| compound | space group | case | theory | remark | theoretical optical band gap [eV] | experiment |
|---|---|---|---|---|---|---|
| orthorhombic strontium plumbate | Pnma | geometry optimized with r2SCAN | G0W0 and the Wannier-Mott model, for the lowest exciton, which may be dark or indirect | with the binding by the Wannier–Mott model | 1.42 | band gap = 1.76 eV (optical) |
| demicheleite-(I) (bismuth sulfoiodide) | - | geometry from r2SCAN plus rVV10 nonlocal correlation | G0W0 and the Wannier-Mott model, for the lowest exciton, which may be dark or indirect | with the binding by the Wannier–Mott model | 2.63 | band gap = 1.51 eV (powder, diffuse reflectance) |
| Na3As-type sodium antimonide | - | geometry from r2SCAN plus rVV10 nonlocal correlation | r2SCAN+rVV10 with independent particles and HSE06's gap, where absorption reaches 1 per μm | - | 1.12 | band gap = 1.1 eV (hexagonal, Na3As type, n-type) |
| Li₂ZnGe | F-43m | geometry optimized with r2SCAN | G0W0 and the Wannier-Mott model, for the lowest exciton, which may be dark or indirect | estimated for the indirect exciton, with the direct one at 1.49 eV, and with the binding by the Wannier–Mott model | 0.43 | - |
| columbite calcium metaniobate | - | geometry optimized with r2SCAN | r2SCAN with independent particles and HSE06's gap, where absorption reaches 1 per μm | by direct transitions alone, 0.11 eV above the indirect gap | 5.45 | - |
| KBOC (K₃B₆O₁₀Cl) | R3m | geometry optimized with r2SCAN | G0W0 and the Bethe-Salpeter equation, for the lowest exciton, which may be dark or indirect | - | 7.72 | - |
| copper cobalt tin sulfide (Cu₂CoSnS₄) | I-42m | geometry optimized with r2SCAN | r2SCAN with independent particles and HSE06's gap, where absorption reaches 1 per μm | - | 1.58 | - |
| chalcopyrite copper aluminum diselenide | - | geometry optimized with r2SCAN | r2SCAN with independent particles and HSE06's gap, where absorption reaches 1 per μm | - | 2.43 | band gap = 2.7 eV |
| indium hydroxide (In(OH)₃) | R-3 | geometry optimized with r2SCAN | r2SCAN with independent particles and HSE06's gap, where absorption reaches 1 per μm | by direct transitions alone, 0.65 eV above the indirect gap | 5.28 | In(OH)3 (Im-3): band gap = 5.17 eV |
| rhombohedral antimony telluride | - | geometry from r2SCAN plus rVV10 nonlocal correlation | r2SCAN+rVV10 with independent particles and HSE06's gap, where absorption reaches 1 per μm | - | 0.59 | band gap = 0.3 eV (300 K) |
| lithium iodide (LiI) | Fm-3m | geometry from r2SCAN plus rVV10 nonlocal correlation | r2SCAN+rVV10 with independent particles and G0W0's gap, where absorption reaches 1 per μm | - | 6.56 | band gap = 6.1 eV (rock salt, mostly low-temperature values) |
| chalcopyrite cadmium tin phosphide | - | geometry from r2SCAN plus rVV10 nonlocal correlation | r2SCAN+rVV10 with independent particles and G0W0's gap, where absorption reaches 1 per μm | - | 1.29 | band gap = 1.17 eV (chalcopyrite) |
| Bi₂Hg₃S₂Cl₈ | C2/m | geometry from r2SCAN plus rVV10 nonlocal correlation | G0W0 and the Bethe-Salpeter equation, for the lowest exciton, which may be dark or indirect | estimated for the indirect exciton, with the direct one at 4.29 eV | 4.17 | band gap = 3.26 eV (optical measurement) |
| AsSeI | P2₁/c | geometry from r2SCAN plus rVV10 nonlocal correlation | r2SCAN+rVV10 with independent particles and HSE06's gap, where absorption reaches 1 per μm | by direct transitions alone, 0.10 eV above the indirect gap | 2.15 | - |
| CsCl-type CsI | Pm-3m | on the r2SCAN+rVV10 structure | r2SCAN with spin-orbit coupling, by independent particles and with the shift to HSE06's gap, where absorption reaches 1 per μm | - | 4.73 | band gap = 6.3 eV (B2 (CsCl-type)) |
| CaSiN2 | Pbca | on the r2SCAN structure | G0W0 and the Bethe-Salpeter equation, for the lowest exciton, which may be dark or indirect | - | 4.91 | optical gap = 4.5 eV (at an unstated temperature, by diffuse reflectance) |
| tin selenohypodiphosphate (Sn₂P₂Se₆) | P2₁/c | geometry from r2SCAN plus rVV10 nonlocal correlation | G0W0 and the Wannier-Mott model, for the lowest exciton, which may be dark or indirect | estimated for the indirect exciton, with the direct one at 2.08 eV, and with the binding by the Wannier–Mott model | 1.94 | band gap = 1.73 eV (single crystal) |
| marcasite-type ruthenium diarsenide | Pnnm | geometry optimized with r2SCAN | r2SCAN with independent particles and HSE06's gap, where absorption reaches 1 per μm | by direct transitions alone, 0.61 eV above the indirect gap | 1.56 | optical gap = 0.8 eV (powder, 295 K, approximate, diffuse reflectance) |
| zincblende indium antimonide | - | geometry from r2SCAN plus rVV10 nonlocal correlation | G0W0 and the Wannier-Mott model, for the lowest exciton, which may be dark or indirect | with the binding by the Wannier–Mott model | 0.25 | band gap = 0.18 eV (sphalerite, at Γ) |
| zincblende gallium arsenide | F-43m | geometry optimized with r2SCAN | r2SCAN with independent particles and G0W0's gap, where absorption reaches 1 per μm | - | 1.49 | band gap = 1.43 eV (sphalerite, at Γ) |
| Ba2YInTe5 | Cmc21 | on the r2SCAN+rVV10 structure | r2SCAN+rVV10 with independent particles and HSE06's gap, where absorption reaches 1 per μm | - | 1.53 | band gap = 1.36 eV (powder, diffuse reflectance) |
| Cs₂MgGe₃Se₈ | P2₁2₁2₁ | geometry from r2SCAN plus rVV10 nonlocal correlation | G0W0 and the Bethe-Salpeter equation, for the lowest exciton, which may be dark or indirect | - | 2.71 | band gap = 2.04 eV (orthorhombic) |
| KSb | P21/c | on the r2SCAN+rVV10 structure | G0W0 and the Wannier-Mott model, for the lowest exciton, which may be dark or indirect | with the binding by the Wannier–Mott model | 1.46 | band gap = 0.9 eV |
| rock-salt SrSe | Fm-3m | on the r2SCAN+rVV10 structure | r2SCAN+rVV10 with independent particles and HSE06's gap, where absorption reaches 1 per μm | by direct transitions alone, 0.64 eV above the indirect gap | 3.71 | band gap = 3.81 eV (NaCl type, single crystal, 2 K, indirect, X conduction band to Γ valence band) |
| perovskite BaZrS3 | Pnma | on the r2SCAN+rVV10 structure | r2SCAN+rVV10 with independent particles and HSE06's gap, where absorption reaches 1 per μm | - | 1.90 | band gap = 1.73 eV (perovskite, direct, UV-Vis and photoluminescence) |
| perovskite neodymium scandate | - | geometry optimized with r2SCAN | r2SCAN with independent particles and HSE06's gap, where absorption reaches 1 per μm | 4f levels left out | 6.22 | NdScO3 (Pnma): band gap = 5.52 eV (film, ellipsometry) |
| indium(I) bromide (InBr) | Cmcm | geometry from r2SCAN plus rVV10 nonlocal correlation | r2SCAN+rVV10 with independent particles and G0W0's gap, where absorption reaches 1 per μm | by direct transitions alone, 0.43 eV above the indirect gap | 2.28 | band gap = 2.13 eV (single crystal, 2 K, wavelength-modulated absorption) |
| kesterite-type copper zinc germanium selenide | - | geometry optimized with r2SCAN | r2SCAN with independent particles and HSE06's gap, where absorption reaches 1 per μm | - | 1.12 | band gap = 1.38 eV (powder, diffuse reflectance) |
| Y₃Ga₅O₁₂ garnet | - | geometry optimized with r2SCAN | G0W0 and the Bethe-Salpeter equation, for the lowest exciton, which may be dark or indirect | - | 5.74 | optical gap = 5.93 eV (8 K, host exciton peak) |
| cubic barium fluoride | - | geometry optimized with r2SCAN | r2SCAN with spin-orbit coupling, by independent particles and with the shift to HSE06's gap, where absorption reaches 1 per μm | by direct transitions alone, 0.08 eV above the indirect gap | 8.84 | band gap = 10.6 eV (probably a direct gap, at 298 K, by two-photon absorption) |
| α-niobium dioxide | - | geometry optimized with r2SCAN | r2SCAN with independent particles and r2SCAN's gap, where absorption reaches 1 per μm | by direct transitions alone, 0.18 eV above the indirect gap | 0.89 | band gap = 0.88 eV |
| RbTbSe₂ | R-3m | geometry from r2SCAN plus rVV10 nonlocal correlation | r2SCAN+rVV10 with independent particles and HSE06's gap, where absorption reaches 1 per μm | by direct transitions alone, 0.81 eV above the indirect gap; 4f levels left out | 3.50 | - |